{"formula": "hexagonal Ni2AlSi", "sg": "#194", "xc": "DFT-r2SCAN", "minimum over directions of the r2SCAN phonon-limited resistivity ρ at room temperature [μΩ cm]": 4.91}
{"formula": "rhombohedral ScHfC2", "sg": "#166", "xc": "DFT-r2SCAN", "minimum over directions of the r2SCAN phonon-limited resistivity ρ at room temperature [μΩ cm]": 8.93, "ρ_max/ρ_min over crystal directions in r2SCAN": 1.06, "Ziman resistivity ρ_e-ph at T = 77 K (r²SCAN) [μΩ cm]": 0.39, "r2SCAN phonon-limited TCR at room temperature [% per K]": 0.51, "Drude momentum relaxation time at room temperature calculated with r²SCAN [fs]": 13.9, "ħω_p (r²SCAN) [eV]": 6.21}
{"formula": "orthorhombic Th2RuN3", "sg": "#71", "xc": "DFT-r2SCAN", "minimum over directions of the r2SCAN phonon-limited resistivity ρ at room temperature [μΩ cm]": 6.47, "ρ_max/ρ_min over crystal directions in r2SCAN": 43.65, "Ziman resistivity ρ_e-ph at T = 77 K (r²SCAN) [μΩ cm]": 1.60, "temperature coefficient of resistivity (TCR) due to electron-phonon scattering at room temperature [% per K]": 0.42, "Drude momentum relaxation time at room temperature calculated with r²SCAN [fs]": 16.4, "ħω_p (r²SCAN) [eV]": 4.45}
{"formula": "tetragonal HfGeTe", "sg": "#129", "xc": "DFT-r2SCAN", "minimum over directions of the r2SCAN phonon-limited resistivity ρ at room temperature [μΩ cm]": 11.26, "ρ_max/ρ_min over crystal directions in r2SCAN": 16.35, "Ziman resistivity ρ_e-ph at T = 77 K (r²SCAN) [μΩ cm]": 2.35, "r2SCAN phonon-limited TCR at room temperature [% per K]": 0.367, "Drude momentum relaxation time at room temperature calculated with r²SCAN [fs]": 22.1, "ħω_p (r²SCAN) [eV]": 3.68}
{"formula": "tetragonal CaNi2P2", "sg": "#139", "xc": "DFT-r2SCAN", "minimum over directions of the r2SCAN phonon-limited resistivity ρ at room temperature [μΩ cm]": 9.62, "ρ_max/ρ_min over crystal directions in r2SCAN": 1.91, "Ziman resistivity ρ_e-ph at T = 77 K (r²SCAN) [μΩ cm]": 1.79, "r2SCAN phonon-limited TCR at room temperature [% per K]": 0.38, "Drude relaxation time at room temperature [fs]": 15.7, "ħω_p (r²SCAN) [eV]": 4.70}
{"formula": "cubic Zr2TcIr", "sg": "#225", "xc": "DFT-r2SCAN", "minimum over directions of the r2SCAN phonon-limited resistivity ρ at room temperature [μΩ cm]": 7.84, "ρ_max/ρ_min over crystal directions in r2SCAN": 1, "Ziman resistivity ρ_e-ph at T = 77 K (r²SCAN) [μΩ cm]": 0.98, "r2SCAN phonon-limited TCR at room temperature [% per K]": 0.373, "Drude relaxation time at room temperature [fs]": 38.7, "ħω_p (r²SCAN) [eV]": 4.01}
{"formula": "tetragonal ZrZn2Al", "sg": "#123", "xc": "DFT-r2SCAN", "minimum over directions of the r2SCAN phonon-limited resistivity ρ at room temperature [μΩ cm]": 11.56, "ρ_max/ρ_min over crystal directions in r2SCAN": 1.24, "Ziman resistivity ρ_e-ph at T = 77 K (r²SCAN) [μΩ cm]": 1.77, "r2SCAN phonon-limited TCR at room temperature [% per K]": 0.37, "Drude momentum relaxation time at room temperature calculated with r²SCAN [fs]": 16.4, "ħω_p (r²SCAN) [eV]": 4.91}
{"formula": "hexagonal Th2PdSi3", "sg": "#191", "xc": "DFT-r2SCAN", "minimum over directions of the r2SCAN phonon-limited resistivity ρ at room temperature [μΩ cm]": 36.06, "ρ_max/ρ_min over crystal directions in r2SCAN": 2.07, "Ziman resistivity ρ_e-ph at T = 77 K (r²SCAN) [μΩ cm]": 7.41, "temperature coefficient of resistivity (TCR) due to electron-phonon scattering at room temperature [% per K]": 0.365, "Drude momentum relaxation time at room temperature calculated with r²SCAN [fs]": 13.0, "ħω_p (r²SCAN) [eV]": 2.94}
{"formula": "LiMg2Pd2Sb2", "sg": "P-4m2", "xc": "DFT-r2SCAN", "minimum over directions of the r2SCAN phonon-limited resistivity ρ at room temperature [μΩ cm]": 14.11, "ρ_max/ρ_min over crystal directions in r2SCAN": 1.08, "Ziman resistivity ρ_e-ph at T = 77 K (r²SCAN) [μΩ cm]": 2.63, "r2SCAN phonon-limited TCR at room temperature [% per K]": 0.36, "Drude relaxation time at room temperature [fs]": 15.3, "ħω_p (r²SCAN) [eV]": 4.70}
{"formula": "K3Pd4Au11", "sg": "P6/mmm", "xc": "DFT-r2SCAN", "minimum over directions of the r2SCAN phonon-limited resistivity ρ at room temperature [μΩ cm]": 12.06, "ρ_max/ρ_min over crystal directions in r2SCAN": 1.24, "Ziman resistivity ρ_e-ph at T = 77 K [μΩ cm]": 3.07, "r2SCAN phonon-limited TCR at room temperature [% per K]": 0.341, "Drude momentum relaxation time at room temperature calculated with r²SCAN [fs]": 18.1, "ħω_p (r²SCAN) [eV]": 4.42}
{"formula": "B2 YbZn", "xc": "DFT-r2SCAN", "minimum over directions of the r2SCAN phonon-limited resistivity ρ at room temperature [μΩ cm]": 11.65, "ρ_max/ρ_min over crystal directions in r2SCAN": 1, "Ziman resistivity ρ_e-ph at T = 77 K (r²SCAN) [μΩ cm]": 2.33, "r2SCAN phonon-limited TCR at room temperature [% per K]": 0.35, "Drude relaxation time at room temperature [fs]": 21.5, "ħω_p (r²SCAN) [eV]": 4.42}
{"formula": "PtCu2Zn", "sg": "P4/mmm", "xc": "DFT-r2SCAN", "minimum over directions of the r2SCAN phonon-limited resistivity ρ at room temperature [μΩ cm]": 3.48, "ρ_max/ρ_min over crystal directions in r2SCAN": 2.3, "Ziman resistivity ρ_e-ph at T = 77 K [μΩ cm]": 0.78, "r2SCAN phonon-limited TCR at room temperature [% per K]": 0.353, "Drude momentum relaxation time at room temperature calculated with r²SCAN [fs]": 26.9, "ħω_p (r²SCAN) [eV]": 6.52}
{"formula": "Zr3SiC2", "sg": "P63/mmc", "xc": "DFT-r2SCAN", "minimum over directions of the r2SCAN phonon-limited resistivity ρ at room temperature [μΩ cm]": 30.24, "ρ_max/ρ_min over crystal directions in r2SCAN": 1.18, "Ziman resistivity ρ_e-ph at T = 77 K (r²SCAN) [μΩ cm]": 5.36, "temperature coefficient of resistivity (TCR) due to electron-phonon scattering at room temperature [% per K]": 0.38, "Drude momentum relaxation time at room temperature calculated with r²SCAN [fs]": 7.4, "ħω_p (r²SCAN) [eV]": 4.55}
{"formula": "LuScIr2", "sg": "Fm-3m", "xc": "DFT-r2SCAN", "minimum over directions of the r2SCAN phonon-limited resistivity ρ at room temperature [μΩ cm]": 3.54, "ρ_max/ρ_min over crystal directions in r2SCAN": 1, "Ziman resistivity ρ_e-ph at T = 77 K (r²SCAN) [μΩ cm]": 0.63, "r2SCAN phonon-limited TCR at room temperature [% per K]": 0.358, "Drude momentum relaxation time at room temperature calculated with r²SCAN [fs]": 92.1, "ħω_p (r²SCAN) [eV]": 3.87}
{"formula": "fluorite-type ScH2", "sg": "#225", "xc": "DFT-r2SCAN", "minimum over directions of the r2SCAN phonon-limited resistivity ρ at room temperature [μΩ cm]": 14.78, "ρ_max/ρ_min over crystal directions in r2SCAN": 1, "Ziman resistivity ρ_e-ph at T = 77 K [μΩ cm]": 1.08, "r2SCAN phonon-limited TCR at room temperature [% per K]": 0.44, "Drude momentum relaxation time at room temperature calculated with r²SCAN [fs]": 14.1, "ħω_p (r²SCAN) [eV]": 4.84}
{"formula": "cubic LuMgPd2", "sg": "#225", "xc": "DFT-r2SCAN", "minimum over directions of the r2SCAN phonon-limited resistivity ρ at room temperature [μΩ cm]": 8.77, "ρ_max/ρ_min over crystal directions in r2SCAN": 1, "Ziman resistivity ρ_e-ph at T = 77 K (r²SCAN) [μΩ cm]": 1.90, "r2SCAN phonon-limited TCR at room temperature [% per K]": 0.343, "Drude momentum relaxation time at room temperature calculated with r²SCAN [fs]": 11.6, "ħω_p (r²SCAN) [eV]": 6.92}
{"formula": "half-Heusler ZrNiBi", "xc": "DFT-r2SCAN", "minimum over directions of the r2SCAN phonon-limited resistivity ρ at room temperature [μΩ cm]": 51.97, "ρ_max/ρ_min over crystal directions in r2SCAN": 1, "Ziman resistivity ρ_e-ph at T = 77 K [μΩ cm]": 10.26, "r2SCAN phonon-limited TCR at room temperature [% per K]": 0.35, "Drude momentum relaxation time at room temperature calculated with r²SCAN [fs]": 5.2, "ħω_p (r²SCAN) [eV]": 4.25}
{"formula": "shandite-type Ni3Sn2S2", "xc": "DFT-r2SCAN", "minimum over directions of the r2SCAN phonon-limited resistivity ρ at room temperature [μΩ cm]": 29.14}
{"formula": "fluorite-type LaH2", "sg": "Fm-3m", "xc": "DFT-r2SCAN", "minimum over directions of the r2SCAN phonon-limited resistivity ρ at room temperature [μΩ cm]": 21.12, "ρ_max/ρ_min over crystal directions in r2SCAN": 1, "Ziman resistivity ρ_e-ph at T = 77 K (r²SCAN) [μΩ cm]": 3.68, "r2SCAN phonon-limited TCR at room temperature [% per K]": 0.39, "Drude momentum relaxation time at room temperature calculated with r²SCAN [fs]": 14.7, "ħω_p (r²SCAN) [eV]": 3.97, "experiment": "LaH2 (Fm-3m): plasma energy = 3.88 eV (film, ellipsometry)"}
{"formula": "cubic Ti2H", "sg": "#224", "xc": "DFT-r2SCAN", "minimum over directions of the r2SCAN phonon-limited resistivity ρ at room temperature [μΩ cm]": 40.16}
{"formula": "tetragonal ZrAs2", "sg": "#129", "xc": "DFT-r2SCAN", "minimum over directions of the r2SCAN phonon-limited resistivity ρ at room temperature [μΩ cm]": 17.81, "ρ_max/ρ_min over crystal directions in r2SCAN": 5.61, "Ziman resistivity ρ_e-ph at T = 77 K (r²SCAN) [μΩ cm]": 3.74, "r2SCAN phonon-limited TCR at room temperature [% per K]": 0.36, "Drude momentum relaxation time at room temperature calculated with r²SCAN [fs]": 7.2, "ħω_p (r²SCAN) [eV]": 5.27}
{"formula": "orthorhombic Ca2Pd2Ag", "sg": "#71", "xc": "DFT-r2SCAN", "minimum over directions of the r2SCAN phonon-limited resistivity ρ at room temperature [μΩ cm]": 5.89, "ρ_max/ρ_min over crystal directions in r2SCAN": 1.65, "Ziman resistivity ρ_e-ph at T = 77 K (r²SCAN) [μΩ cm]": 1.43, "r2SCAN phonon-limited TCR at room temperature [% per K]": 0.347, "Drude momentum relaxation time at room temperature calculated with r²SCAN [fs]": 29.7, "ħω_p (r²SCAN) [eV]": 4.80}
{"formula": "rhombohedral Li2PdCu2", "sg": "#166", "xc": "DFT-r2SCAN", "minimum over directions of the r2SCAN phonon-limited resistivity ρ at room temperature [μΩ cm]": 3.52, "ρ_max/ρ_min over crystal directions in r2SCAN": 6.99, "Ziman resistivity ρ_e-ph at T = 77 K (r²SCAN) [μΩ cm]": 0.79, "r2SCAN phonon-limited TCR at room temperature [% per K]": 0.369, "Drude momentum relaxation time at room temperature calculated with r²SCAN [fs]": 20.9, "ħω_p (r²SCAN) [eV]": 6.89}
{"formula": "cubic LiMgPd2", "sg": "#225", "xc": "DFT-r2SCAN", "minimum over directions of the r2SCAN phonon-limited resistivity ρ at room temperature [μΩ cm]": 2.99, "ρ_max/ρ_min over crystal directions in r2SCAN": 1, "Ziman resistivity ρ_e-ph at T = 77 K (r²SCAN) [μΩ cm]": 0.51, "r2SCAN phonon-limited TCR at room temperature [% per K]": 0.371, "Drude momentum relaxation time at room temperature calculated with r²SCAN [fs]": 37.0, "ħω_p (r²SCAN) [eV]": 6.64}